First-principles data

## TiO2(B) (space group C2/m), (001) surface, 19.0 Å film
GGA-PBEsol results
remark: doubtful: the k-points may have missed a band edge, or a crossing of bands
valence band maximum below the vacuum level: 7.01 eV
experimental value: TiO2 (P42/mnm): ionisation energy = 7.36 eV (single crystal, (001) face, photoelectron spectroscopy)

## CaZn2Sb2 (space group P-3m1), (11-20)-oriented surface, 8.7 Å thick film
LDA results
valence band maximum below the vacuum level: 4.15 eV

## α-quartz GeO2 (space group P3221), (0001) surface, 5.8 Å film
HSE06@PBE results
valence band maximum below the vacuum level: 9.60 eV

## SnS2, sheet
PBE+D3(BJ) results
valence band maximum below the vacuum level: 6.99 eV

## CdZnCl4 (space group P2/m), sheet, 1 layer
GGA-PBE results
valence band maximum below the vacuum level: 7.84 eV

## ordered GaSe0.5S0.5 (space group R3m), two-dimensional (2D) nanosheet, 1L
revPBE+D3(BJ)+SOC results
remark: doubtful
valence band maximum below the vacuum level: 5.79 eV

## In5GaAs6 (space group Cm), (010)-oriented surface, 6.5 Å thick film
LDA results
valence band maximum below the vacuum level: 5.09 eV

## sodium yttrium chloride (space group R-3), (11-20)-oriented surface, 7.0 Å thick film
r²SCAN results
valence band maximum below the vacuum level: 7.44 eV